formula; space group; case; experiment; theory; remark; result
K2CaBr4; -; (100)-cut slab, thickness t ≈ 12 Å (ordered-cell indices), Cl substitution at the outermost Br sites; -; DFT-r2SCAN; -; IP 6.3 eV
ordered YNi2Ge1.5Si0.5; #115; neutral antisite Ge on the Ni sublattice (site 1 of 3), 30 atoms per supercell; -; DFT (LDA); -; mean density of states in a window of roughly ±0.4 eV centred on EF 0.453 states/eV per atom
Ba3ZrRu2O9; #194; -; -; revTPSS; doubtful: it includes the strain energy of another functional's geometry; heat of formation -2.4 eV atom⁻¹
CuCo3Ni2S8; R3m; -; -; r²SCAN+rVV10; -; mean density of states in a window of roughly ±0.4 eV centred on EF 0.454 states/eV per atom
BaLa3; -; (11-20)-cut slab, thickness of about 11 Å, with substitution of the outermost Ba by Ca; -; DFT-HSE06; -; calculated energy band gap 0.0 eV
BaAl2Se2Te2; #66; -; -; DFT-PBEsol; -; directionally averaged hole effective mass (harmonic mean) 0.654 m0
ordered TaW4.5Mo0.5; -; (10-10)-cut slab, ~8 Å thick ({211} of the parent cubic lattice), outermost W replaced by Co; -; DFT-HSE06; -; "mean density of states in a window of roughly ±0.2 eV centred on EF 0.411 states/eV per atom; spin polarization around the Fermi energy -0.67 %; largest local magnetic moment (spin contribution) 2.083 μ_B"
Cd2ZnS2Te; #44; -; -; r²SCAN+SOC; doubtful: it includes the strain energy of another functional's geometry; heat of formation -0.7 eV atom⁻¹
Ta4Mo; -; (100)-cut slab, thickness ≈ 11 Å, indexed as {210} in the underlying cubic cell; -; DFT-PBEsol; -; work function φ 4.1 eV
SrV4O10; #2; Ru substitutional on vanadium (site 3 of 4), 1 of 8 replaced; -; DFT-r2SCAN; -; "a-axis length 6.139 Å; b 7.386 Å; lattice parameter c 8.949 Å; average distance from the dopant site to its 5 nearest neighbors 1.937 Å; lattice volume change on a per-atom basis 1.096 %"
V5Ru2; #12; -; -; PET-OMAD-S (machine-learned potential); -; heat of formation -0.3 eV atom⁻¹
Sc4Ir2Pt; #166; -; -; PET-MAD-S 1.6 (machine-learned potential); without LO-TO splitting; ω_max(Γ) 274 cm^-1
3R-GaSe; -; vanadium substitutional on Se (site 2 of 2), 1 of 14 replaced; -; HLE16; -; "net magnetic moment of the simulation cell (spin only) 4.998 μ_B; largest local magnetic moment (spin contribution) 3.527 μ_B"
CuAl5; #123; (101)-oriented surface, d_slab = 10.9 Å; -; DFT-HSE06; -; work function φ 4.2 eV
ordered GaTe0.5Se0.5; #186; isolated sheet, layer count 3; GaTe0.5Se0.5 (alloy, monoclinic, C2/m): band gap 1.8 eV (nanostructure, photoluminescence); HSE06+D3; -; calculated energy band gap 1.4 eV
SrIrBN; #129; (100)-oriented surface, d_slab = 16.9 Å; -; DFT-HSE06; doubtful: it includes the strain energy of another functional's geometry; specific surface energy 1.5 J m-2
CuGeAsS; R3m; (11-20) surface, 7.6 Å film; -; DFT-HSE06; -; calculated minimum direct energy gap 1.396 eV
LaTiO3; R-3c; neutral O vacancy, 30-atom cell; -; DFT-HSE06; -; mean density of states in a window of roughly ±0.4 eV centred on EF 0.335 states/eV per atom
ScMnAl; #74; neutral antisite Sc on the Al sublattice, 36-atom host supercell, chemical potentials taken from the elemental phases; -; DFT-PBEsol; doubtful: the cells may be in different spin or electronic states, so their differences needn't come from the stated change; formation enthalpy 1.5 eV
Y5Sc3P8; #166; -; -; DFT-PBEsol; -; "Voigt–Reuss–Hill shear modulus 62.01 GPa; Hill-averaged Young's modulus 153.0 GPa; C11 173.8 GPa; C12 48.22 GPa; C13 64.98 GPa; C33 156.2 GPa"
CsMnVCl6; #149; (11-20)-oriented surface, d_slab = 6.3 Å; -; DFT-HSE06; -; net magnetic moment μ 0.8 μB per atom
TaPt2; #71; neutral interstitial H, Ta-rich case, periodic cell with 27 atoms; -; DFT-HSE06; doubtful: it includes the strain energy of another functional's geometry; formation enthalpy 0.5 eV
Cs2RbFeF6; #225; (110)-oriented surface, d_slab = 6.5 Å; -; r²SCAN+rVV10; -; specific surface energy 0.4 J m-2
anorpiment (As2S3); -; Sb substitutional on As (site 1 of 4), 1 of 16 replaced; undoped As2S3 (amorphous): optical gap 2.32 eV (300 K, liquid quenched); PBEsol+D3(BJ); -; "calculated width of the largest electronic gap close to EF 1.684 eV; calculated energy of the lowest unoccupied state relative to the highest occupied state 1.684 eV"
SrMg2InGe; #107; -; -; MVS; -; mean density of states in a window of roughly ±0.2 eV centred on EF 0.200 states/eV per atom
Co2Ag2Cu; #160; -; -; DFT-PBEsol; -; net magnetic moment μ 0.7 μB per atom
KHS; R3m; -; -; DFT-HSE06; -; calculated energy band gap 4.3 eV
CrPd6Sn; #123; neutral antisite Cr on the Sn sublattice, 32 atoms per supercell; -; DFT-r2SCAN; -; "average outward breathing displacement of the defect's nearest neighbours -0.021 Å; maximum host-atom displacement Δr_max 0.022 Å"
TiTa2Si2; #127; Sb substitutional on Si, 1 of 12 replaced; -; DFT-r2SCAN; -; mean density of states in a window of roughly ±0.4 eV centred on EF 0.403 states/eV per atom
Nb2S5; #15; -; -; DFT-HSE06; -; calculated energy band gap 0.9 eV
Pt6Ag5; #12; (100)-oriented surface, d_slab = 7.4 Å; -; r²SCAN+SOC; -; mean density of states in a window of roughly ±0.2 eV centred on EF 0.838 states/eV per atom
CaZrIr4Si4; #123; Pt substitutional on Ir, 1 of 12 replaced; -; DFT-HSE06; -; mean density of states in a window of roughly ±0.4 eV centred on EF 0.213 states/eV per atom